Calculated properties

Within DD-r2SCANH with spin-orbit coupling, tetragonal thallium indium telluride (geometry from r2SCAN plus rVV10 nonlocal correlation) is found to have a computed band gap of 1.0 eV. Experiment gives TlInTe2 (I4/mcm) a band gap of 0.86 eV (indirect).
Within r2SCANh, β-strontium carbodiimide (r2SCAN-optimized structure) is found to have a computed band gap of 4.2 eV.
zinc hexathiohypodiphosphate (Zn<sub>2</sub>P<sub>2</sub>S<sub>6</sub>) [No. 12] (geometry from r2SCAN plus rVV10 nonlocal correlation) was studied in PBEsol with ACBN0's U's, where its computed band gap equals 2.8 eV. When Zn2P2S6 (C2/m) is measured, the band gap is 3.5 eV.
tephroite (dimanganese silicate) was studied in HSE06+D3 (remark: D3 may have made this false), where its computed band gap equals 3.8 eV.
Li<sub>2</sub>WO<sub>6</sub>Te [No. 14] (r2SCAN-optimized structure) was studied in GLLB-SC, where its computed band gap equals 5.5 eV.
MgTe<sub>2</sub>O<sub>5</sub> [No. 60] was studied in HSE06+D3, where its computed band gap equals 3.3 eV.
Within HSE06, CaFe2O4-type strontium indium oxide (r2SCAN-optimized structure) is found to have a computed band gap of 3.5 eV. Measurements on SrIn2O4 (Pnma) find a band gap of 3.67 eV (orthorhombic, powder, diffuse reflectance).
Within G0W0 from r2SCAN, InRbS<sub>2</sub> [No. 15] (geometry from r2SCAN plus rVV10 nonlocal correlation) is found to have a computed band gap of 4.0 eV.